DFT results

crystal & symmetry & case & measured & theory & result \\
\hline
AgNa$_3$H$_4$O$_4$ & Cm & uniaxial strain ε = -2.25% along [010] & - & PBEsol & lattice constant a 10.97 Å; lattice constant b 6.786 Å; lattice constant c 3.406 Å; density 3.305 g/cm³; mean distance to the nearest neighbour 1.427 Å; shortest distance from Ag to its first shell of neighbours 2.392 Å \\
Zr$_2$Hf$_2$Se$_5$Te$_3$ & Pm & biaxially strained by +1.2% in the (100) plane & - & PBE+D3(BJ) & lattice constant a 9.048 Å; lattice constant b 3.813 Å; lattice constant c 9.214 Å; density 6.884 g/cm³; mean distance to the nearest neighbour 2.720 Å; shortest distance from Zr to its first shell of neighbours 2.668 Å \\
SiSn & P3m1 & at 4 GPa & - & PBE & lattice constant a 4.157 Å; lattice constant c 13.88 Å; density 4.696 g/cm³; mean distance to the nearest neighbour 2.489 Å; mean distance from the Sn site to its 4 nearest neighbours 2.671 Å \\
Sn$_3$Pb$_3$S$_5$Se & Cm & - & - & PBEsol & lattice constant a 13.78 Å; lattice constant b 4.143 Å; lattice constant c 11.77 Å; density 6.676 g/cm³; mean distance to the nearest neighbour 2.840 Å; β of the conventional cell 115.7 ° \\
LiNiOS & R3m & at 4 GPa & - & PBEsol & lattice constant a 3.009 Å; lattice constant c 16.08 Å; density 4.493 g/cm³; mean distance to the nearest neighbour 2.036 Å; shortest distance from Ni to its first shell of neighbours 2.057 Å; longest distance from Ni to its first shell of neighbours 2.173 Å \\
In6As3SbP2 & P31m & - & - & PBEsol & lattice constant a 7.436 Å; lattice constant c 7.054 Å; density 5.395 g/cm³; mean distance to the nearest neighbour 2.602 Å; shortest distance from As to its first shell of neighbours 2.636 Å; longest distance from As to its first shell of neighbours 2.642 Å \\
Mn$_5$SbO$_{12}$ & C2/m & biaxially strained by +1.2% in the (001) plane & - & PBE+D3(BJ) & lattice constant a 5.159 Å; lattice constant b 8.936 Å; lattice constant c 9.135 Å; density 4.725 g/cm³; mean distance to the nearest neighbour 1.952 Å; shortest distance from O to its first shell of neighbours 1.944 Å \\
In2GaP3 & P3m1 & - & - & PBEsol & lattice constant a 4.053 Å; lattice constant c 9.958 Å; density 4.599 g/cm³; mean distance to the nearest neighbour 2.447 Å \\
Ti8Al2C3N3 & P3m1 & - & - & PBE & lattice constant a 3.041 Å; lattice constant c 23.50 Å; density 4.544 g/cm³; mean distance to the nearest neighbour 2.200 Å \\
Mo$_2$WNbS$_8$ & Cm & uniaxial strain ε = +2.4% along [010] & - & PBE+D3(BJ) & lattice constant a 11.82 Å; lattice constant b 3.275 Å; lattice constant c 11.03 Å; density 5.705 g/cm³; mean distance to the nearest neighbour 2.404 Å; shortest distance from W to its first shell of neighbours 2.386 Å \\
V2CN & P-3m1 & -2% uniaxial strain along [0001] & - & PBEsol & lattice constant a 2.792 Å; lattice constant c 10.28 Å; density 6.124 g/cm³; mean distance to the nearest neighbour 2.058 Å; shortest distance from V to its first shell of neighbours 2.049 Å; longest distance from V to its first shell of neighbours 2.068 Å \\
In2GaSb3 & P3m1 & - & - & PBEsol & lattice constant a 4.516 Å; lattice constant c 11.08 Å; density 5.637 g/cm³; mean distance to the nearest neighbour 2.735 Å; shortest distance from In to its first shell of neighbours 2.792 Å; longest distance from In to its first shell of neighbours 2.823 Å \\
Sn$_2$ZrAg$_2$Sr & R3m & biaxially strained by +1.6% in the (0001) plane & - & PBEsol & lattice constant a 4.706 Å; lattice constant c 23.68 Å; density 6.933 g/cm³; mean distance to the nearest neighbour 2.797 Å; shortest distance from Sr to its first shell of neighbours 2.983 Å; longest distance from Sr to its first shell of neighbours 3.463 Å \\
γ-TaNO & - & - & a = 12.931, b = 3.874, c = 6.698 Å (powder X-ray diffraction, on the paper's own axes) & PBEsol & lattice constant a 13.04 Å; lattice constant b 3.865 Å; lattice constant c 6.694 Å; density 8.716 g/cm³; mean distance to the nearest neighbour 1.947 Å; β of the conventional cell 107.6 ° \\
VNbN$_2$ & P4/mmm & - & - & PBEsol & lattice constant a 3.012 Å; lattice constant c 4.235 Å; density 7.429 g/cm³; mean distance to the nearest neighbour 2.118 Å \\
VLu$_3$O$_7$ & C222$_1$ & - & - & PBE+U & lattice constant a 7.385 Å; lattice constant b 10.16 Å; lattice constant c 7.166 Å \\
Heusler Co$_2$MnSi & Fm$\bar{3}$m & 2.5 GPa & Co2MnSi (L2_1 Heusler, Fm-3m) at ambient pressure: a = 5.654 Å & PBEsol & lattice constant a 5.541 Å; density 7.842 g/cm³; mean distance to the nearest neighbour 2.399 Å; shortest distance from Mn to its first shell of neighbours 2.399 Å; longest distance from Mn to its first shell of neighbours 2.399 Å; change in volume -0.993 % \\
MnNiF4 & Cmmm & - & - & PBE & lattice constant a 6.805 Å; lattice constant b 6.830 Å; lattice constant c 3.198 Å; density 4.237 g/cm³; mean distance to the nearest neighbour 2.054 Å \\
ordered W$_{0.375}$Mo$_{0.625}$ & P2/m & - & - & r2SCAN & lattice constant a 5.243 Å; lattice constant b 4.480 Å; lattice constant c 5.463 Å; density 13.55 g/cm³; mean distance to the nearest neighbour 2.731 Å; β of the conventional cell 100.1 ° \\
ZnRu$_2$Sr$_6$O$_{12}$ & C2/m & biaxially strained by -1.2% in the (001) plane & - & PBEsol & lattice constant a 16.23 Å; lattice constant b 5.408 Å; lattice constant c 6.927 Å; density 5.845 g/cm³; mean distance to the nearest neighbour 2.098 Å; shortest distance from Sr to its first shell of neighbours 2.378 Å \\
ordered AlP$_{0.6}$As$_{0.4}$ & R3m & uniaxial strain ε = +1% along [0001] & - & PBE & lattice constant a 3.948 Å; lattice constant c 48.94 Å; density 2.848 g/cm³; mean distance to the nearest neighbour 2.415 Å; shortest distance from As to its first shell of neighbours 2.447 Å; longest distance from As to its first shell of neighbours 2.490 Å \\
NaSr4Fe10As10 & I4/m & - & - & PBE & lattice constant a 8.831 Å; lattice constant c 11.66 Å \\
Al$_2$GaScN$_4$ & Pm & biaxially strained by +1.6% in the (001) plane & - & PBE & lattice constant a 5.284 Å; lattice constant b 3.296 Å; lattice constant c 5.565 Å; density 3.850 g/cm³; mean distance to the nearest neighbour 1.941 Å; shortest distance from Sc to its first shell of neighbours 2.042 Å \\
HfZr2Nb2N5 & R3m & -1.6% biaxial strain in the (0001) plane & - & r2SCAN & lattice constant a 3.135 Å; lattice constant c 39.55 Å; density 9.127 g/cm³; mean distance to the nearest neighbour 2.226 Å; strain normal to the (0001) plane 1.528 % \\
Ge$_8$SSe$_5$Te$_2$ & Pm & - & - & rev-vdW-DF2 & lattice constant a 4.463 Å; lattice constant b 3.943 Å; lattice constant c 22.18 Å; density 5.375 g/cm³; mean distance to the nearest neighbour 2.585 Å; β of the conventional cell 90.01 ° \\
Pt$_2$Fe$_3$ & P4/mmm & FM ordering & - & PBEsol & lattice constant a 2.719 Å; lattice constant c 17.61 Å; density 14.23 g/cm³; mean distance to the nearest neighbour 2.584 Å \\
ordered Sn$_{0.25}$Ge$_{0.75}$Se & C2/m & biaxially strained by +0.5% in the (001) plane & - & r2SCAN & lattice constant a 13.47 Å; lattice constant b 4.055 Å; lattice constant c 7.060 Å; density 5.711 g/cm³; mean distance to the nearest neighbour 2.752 Å; shortest distance from Sn to its first shell of neighbours 2.957 Å \\
Cu$_4$SrAs$_2$ & R$\bar{3}$m & - & a = 4.203, c = 23.452 Å (diffraction) & r2SCAN & lattice constant a 4.161 Å; lattice constant c 23.61 Å; density 6.918 g/cm³; mean distance to the nearest neighbour 2.541 Å; shortest distance from As to its first shell of neighbours 2.433 Å; longest distance from As to its first shell of neighbours 3.143 Å \\
monoclinic indium germanate & - & - & a = 6.647, b = 8.773, c = 4.918 Å (300 K, X-ray diffraction, on the paper's own axes) & PBEsol & lattice constant a 6.658 Å; lattice constant b 8.869 Å; lattice constant c 4.961 Å; density 5.645 g/cm³; mean distance to the nearest neighbour 1.823 Å; β of the conventional cell 102.1 ° \\
PbTi3O4H6 & Fm-3m & at 12 GPa & - & PBEsol & lattice constant a 9.850 Å; density 5.851 g/cm³; mean distance to the nearest neighbour 1.950 Å; mean distance from the Ti site to its 8 nearest neighbours 1.945 Å \\
Ru4Ir3 & P3m1 & - & - & PBEsol & lattice constant a 2.707 Å; lattice constant c 30.11 Å; density 17.04 g/cm³; mean distance to the nearest neighbour 2.636 Å; shortest distance from Ir to its first shell of neighbours 2.644 Å; longest distance from Ir to its first shell of neighbours 2.722 Å \\
WTiO4 & Pmn21 & - & - & PBE & lattice constant a 2.865 Å; lattice constant b 9.613 Å; lattice constant c 4.812 Å; density 7.410 g/cm³; mean distance to the nearest neighbour 1.951 Å \\